DFT results

Ba₄SbICl₄ [Cm, #8], uniaxially strained by +0.5% along [010] by AM05 => calculated smallest valence-to-conduction band gap at the same k-point 1.737 eV
Ti₂Pt₂GaSb (titanium platinum gallium antimonide) [I4̄2d, #122] by PBEsol (remark: doubtful) => ε∞ (isotropic average) 20.24, κl,avg (300 K) 15.90 W/(m·K), 300 K lattice thermal conductivity (LTC) transverse to the c axis 16.24 W/(m·K), κL along the c axis at room temperature 15.22 W/(m·K), mean κ_lat of the monoisotopic crystal at room temperature 16.07 W/(m·K), n_avg (long-wavelength limit, mean over directions) 4.499
GeSi2 [P-3m1], -3% biaxial strain in the (0001) plane by SCAN+rVV10 => volume per atom 19.6 Å^3/atom
Co₄ZrTaSi₄ (cobalt zirconium tantalum silicide) [Cmmm, #65] by PET-MAD-S 1.6 (machine-learned potential) => volume per atom 12.9 Å^3/atom
BiInF6 [R-3] by r²SCAN => volume per atom 16.9 Å^3/atom
In3As2P [I-4m2] by PET-OMAD-S (machine-learned potential) (remark: without LO-TO splitting) => ω_max(Γ) 299 cm-1
intermetallic HfPd₅Zn [P4/mmm, #123] by r²SCAN => average DOS within approximately ±0.2 eV of the Fermi level 0.410 states/eV per atom
Tl₃TaS₄ (thallium tantalum sulfide) [I4̄3m, #217] by PET-OMat-S (machine-learned potential) => volume per atom 30.2 Å^3/atom [observed: volume 28.20 Å³/atom (diffraction)]